Calculated properties

With a learned potential, quasi-harmonic to first order, on a structure that the potential relaxed and DFT didn't, we obtain for Na2CdO2 (space group Pna21) a MLIP-predicted CLTE at T = 300 K, averaged over the three axes of 23.5 ppm/°C, an average Grüneisen parameter at 300 K from a machine-learning potential of 1.49, a (∂P/∂T)_V at 300 K from a machine-learned interatomic potential of 3.79 MPa/K, a lattice thermal expansion coefficient (1/a)(da/dT) at 300 K with an ML potential of 38.8 ppm/°C, a coefficient of thermal expansion in the b direction at 300 K calculated with a machine learning interatomic potential of 37.5 ppm/°C and a thermal expansion coefficient along the c axis at 300 K from a machine-learned potential of -5.8 ppm/°C.

With DFT (PBE), we obtain for RbAuO (space group I4/mmm, no. 139) a volume per atom of 25.4 Å^3/atom.

Calculations on ThMn2CuGe (space group I4mm, no. 107) with DFT (r2SCAN) yield a site magnetic moment (max.) of 3.80 μB, a magnetization of 0.00 T, a magnitude of the spin polarization at the Fermi level of 0.0 % and a ferromagnetic stabilization energy relative to the lowest competing magnetic order of -171.7 meV per magnetic atom.

Calculations on TlAg3Te2 (space group C2/m, no. 12) with hybrid DFT (HSE06) yield a calculated bandgap energy of 0.90 eV.

Calculations on Pb2CrVO6 (space group P21/m, no. 11) with r²SCAN+U yield a site magnetic moment (max.) of 2.37 μB and a magnetization of 0.25 T.

With r²SCAN+rVV10, we obtain for BaPt4Zn4 (space group I4/m, no. 87) (non-spin-polarized) an E_form of -0.54 eV per atom.

Calculations on Cs2Dy4O7 (space group P-31m, no. 162) with DFT (r2SCAN) yield an E_form of -3.25 eV per atom.

Calculations on BaSnTeO6 (space group P312, no. 149) with DFT (r2SCAN) yield an E_form of -1.96 eV per atom.

Calculations on TaNbBN (space group Cmcm, no. 63) with DFT (PBE) yield a volume per atom of 11.1 Å^3/atom.

With r²SCAN+U, we obtain for CrZrOF5 (space group P1, no. 1) a site magnetic moment (max.) of 2.33 μB, a magnetization of 0.00 T and a ferromagnetic stabilization energy relative to the lowest competing magnetic order of -3 meV per magnetic atom.

Calculations on TiReB4 (space group P63mc, no. 186) with DFT (PBE) yield an E_form of -0.49 eV per atom.

With DFT (r2SCAN), we obtain for AgTe (space group Cmcm, no. 63) a density of 7.25 g cm⁻³, a formation energy with respect to competing phases of 95 meV atom⁻¹, a cohesive energy of 2.54 eV per atom and a DOS at E_F of 0.48 per eV per atom. As measured, AgTe (empressite, Pnma) has a density of 7.61 g/cm³ (calculated from cell, X-ray).

Calculations on LiB2C2 (space group Pnnm, no. 58) with DFT (r2SCAN) yield a C-p PDOS at E_F of 0.172 per eV per atom of any kind.

Calculations on RbLiBeCl4 (space group I-4, no. 82) with DFT (PBE) yield a volume per atom of 27.9 Å^3/atom.

With hybrid DFT (HSE06), we obtain for Ca2La2O5 (space group Cmcm, no. 63) a calculated direct gap E_g^dir of 4.27 eV.

With DFT (PBE), we obtain for TiCo3B2 (space group P6/mmm) (no spin) a calculated bandgap energy of 0.00 eV.

With r²SCAN+rVV10, we obtain for RbMnN2 (space group Fd-3m) a density of 4.48 g cm⁻³, a formation energy with respect to competing phases of 24 meV atom⁻¹, a cohesive energy of 3.87 eV per atom and a DOS at E_F of 0.43 per eV per atom.

With DFT (PBE), we obtain for Ce3Ni2Si8 (space group Cmmm, no. 65) a volume per atom of 17.2 Å^3/atom. When it is measured, the volume is 17.04 Å³/atom (diffraction).

Calculations on KLaAlF7 (space group P21, no. 4) with r²SCANh yield a magnetic moment per atom of 0.00 μ_B/atom.

With RPBE against the same mixture, we obtain for K4RhO4 (space group I4/m) (compare: mixture) an E_RPBE(compound) − E_RPBE(competing-phase mixture) of -123 meV atom⁻¹.

With hybrid DFT (HSE06), we obtain for NaRa2IO6 (space group Fm-3m, no. 225) a calculated direct gap E_g^dir of 4.32 eV and a density of 7.57 g cm⁻³.

With DFT (r2SCAN), we obtain for LiNi2O4 (space group Imma, no. 74) a volume per atom of 9.2 Å^3/atom.

With DFT (r2SCAN), we obtain for FeSb2 (space group Pnnm) a density of 7.84 g cm⁻³. Experiment gives it a density of 8.27 g/cm³ (marcasite, from X-ray cell).

With r²SCAN+rVV10, we obtain for SO3 (space group Pna21) a calculated bandgap energy of 5.76 eV.

Calculations on Pt2ZrAl (space group P63/mmc) with DFT (r2SCAN) yield a density of 12.30 g cm⁻³, a cohesive energy of 6.40 eV per atom and a DOS at E_F of 0.57 per eV per atom.

With DFT (r2SCAN), we obtain for La3AgCd3Sn2 (space group P-62m, no. 189) a magnetic moment per atom of 0.00 μ_B/atom.

With DFT (r2SCAN), we obtain for ScMn2Ga (space group Pmmn, no. 59) a volume per atom of 16.0 Å^3/atom.

Calculations on Ra2SrWO6 (space group I4/m, no. 87) with DFT (PBEsol) yield a volume per atom of 16.0 Å^3/atom.

Calculations on Tl7Ni2F11 (space group Cmmm, no. 65) with r²SCAN+U yield an E_form of -1.98 eV per atom.

With r²SCAN+rVV10, we obtain for LiCuO2 (space group C2/c, no. 15) a magnetic moment per atom of 0.00 μ_B/atom.

Calculations on sodium germyl (space group R3m, no. 160) with DFT (r2SCAN) yield an E_form of -0.01 eV per atom.

Calculations on NbBe4B (space group P-6m2, no. 187) (non-spin-polarized) with DFT (r2SCAN) yield an E_form of -0.20 eV per atom.